Simulation summary

## Mn23C6 (Fm-3m, #225)
MS-B86bl results
remark: doubtful
electronic DOS in a window of about ±0.4 eV centered on the Fermi energy: 0.803 states/eV per atom
spin polarization near EF: 3.21 %
largest local magnetic moment (spin contribution): 3.031 μB

## Ag4Al3 (I4mm, #107)
DFT (r2SCAN) results
electronic DOS in a window of about ±0.4 eV centered on the Fermi energy: 0.319 states/eV per atom

## YRhPt (Imma, #74), neutral Pt antisite on the Y site (Pt_{Y}), supercell size: 36 atoms
DFT (r2SCAN) results
electronic DOS in a window of about ±0.4 eV centered on the Fermi energy: 0.680 states/eV per atom

## neodymium ruthenate (I41/amd, #141)
hybrid DFT (HSE06) results
electronic DOS in a window of about ±0.4 eV centered on the Fermi energy: 0.026 states/eV per atom
spin polarization near EF: -98.50 %
largest local magnetic moment (spin contribution): 2.865 μB
experimental value: Nd2Ru2O7 (Fd-3m): ordered moment 1.54 μB (for Nd, at 0.4 K, by neutron diffraction, on a powder)

## Tl2VF6 (Fm-3m, #225), neutral vanadium-site vacancy (v_{V}), supercell size: 36 atoms
hybrid DFT (HSE06) results
electronic DOS in a window of about ±0.4 eV centered on the Fermi energy: 0.253 states/eV per atom
spin polarization near EF: -39.25 %
cell spin magnetic moment: 1 μB
largest local magnetic moment (spin contribution): 0.052 μB

## TaW2Mo (F-43m, #216), neutral Mo-site vacancy (V_{Mo}), supercell size: 32 atoms
DFT (PBEsol) results
electronic DOS in a window of about ±0.4 eV centered on the Fermi energy: 0.553 states/eV per atom

## La5ZnPb3 (P63/mcm, #193)
DFT (LDA) results
electronic DOS in a window of about ±0.4 eV centered on the Fermi energy: 1.175 states/eV per atom

## cobalt monocarbide (Fm-3m, #225)
MS-B86bl results
electronic DOS in a window of about ±0.4 eV centered on the Fermi energy: 0.743 states/eV per atom

## CoTeS2 (R-3m, #166), substitutional P impurity at the S site (P_{S}), 12.5% P substitution
MVS results
electronic DOS in a window of about ±0.4 eV centered on the Fermi energy: 0.476 states/eV per atom

## Sc3RhAu2 (P4/mmm, #123), neutral Sc-site vacancy (V_{Sc}) (next to 4 Au, 4 Rh and 6 Sc), supercell size: 24 atoms
SCAN+rVV10 results
electronic DOS in a window of about ±0.4 eV centered on the Fermi energy: 0.628 states/eV per atom

## Mg6LaCu2 (P4/mmm, #123), substitutional Cd impurity at the Mg site (Cd_{Mg}) (site 2 of 3), sublattice concentration 1/24
hybrid DFT (HSE06) results
electronic DOS in a window of about ±0.4 eV centered on the Fermi energy: 0.444 states/eV per atom

## MgCu4Sn-type MgLaNi4
TPSS results
electronic DOS in a window of about ±0.4 eV centered on the Fermi energy: 0.858 states/eV per atom

## Nb3Ir (Pm-3n, #223), substitutional Re impurity at the Nb site (Re_{Nb}), sublattice concentration 1/24
rev-vdW-DF2 results
electronic DOS in a window of about ±0.4 eV centered on the Fermi energy: 0.812 states/eV per atom

## rutile vanadium dioxide (P42/mnm, #136), substitutional Se impurity at the O site (Se_{O}), 25% Se substitution
MS0 results
electronic DOS in a window of about ±0.4 eV centered on the Fermi energy: 0.387 states/eV per atom
spin polarization near EF: 81.19 %
cell spin magnetic moment: 2.25 μB
largest local magnetic moment (spin contribution): 1.416 μB

## Zr5S2 (C2/c)
DFT (r2SCAN) results
electronic DOS in a window of about ±0.4 eV centered on the Fermi energy: 0.642 states/eV per atom

## ordered Zr0.625Ti0.375N (P4/mmm, #123)
DFT (LDA) results
electronic DOS in a window of about ±0.4 eV centered on the Fermi energy: 0.381 states/eV per atom

## La4Pt2AuPb (Pmm2, #25)
DFT (PBEsol) results
electronic DOS in a window of about ±0.4 eV centered on the Fermi energy: 0.775 states/eV per atom
alloy formation enthalpy from the Pmm2 parent compounds La4Au3Pb and La4Pt3Pb: 9.661 meV/atom

## CaAu10Ag2 (P-1), neutral Ag interstitial, 26-atom cell
DFT (PBEsol) results
electronic DOS in a window of about ±0.4 eV centered on the Fermi energy: 0.284 states/eV per atom

## Ti4Ni5Ag3Al4 (P-43m, #215)
r2SCAN+rVV10 results
electronic DOS in a window of about ±0.4 eV centered on the Fermi energy: 0.576 states/eV per atom

## HfTa4VC4 (R-3m)
r2SCAN+D3(BJ)-ATM+SOC results
electronic DOS in a window of about ±0.4 eV centered on the Fermi energy: 0.318 states/eV per atom

## Ba7Bi3O2 (I4/mmm)
r2SCAN+SOC results
electronic DOS in a window of about ±0.4 eV centered on the Fermi energy: 0.460 states/eV per atom

## Zr3GaN (Cmcm, #63), substitutional C impurity at the N site (C_{N}), sublattice concentration 1/6
hybrid DFT (HSE06) results
electronic DOS in a window of about ±0.4 eV centered on the Fermi energy: 0.436 states/eV per atom

## B11 TiAg (P4/nmm), In substituting for Ag, 1 in 16
DFT (LDA) results
electronic DOS in a window of about ±0.4 eV centered on the Fermi energy: 0.644 states/eV per atom

## Zr4GaB (P4/mcc)
OFR2 results
electronic DOS in a window of about ±0.4 eV centered on the Fermi energy: 1.076 states/eV per atom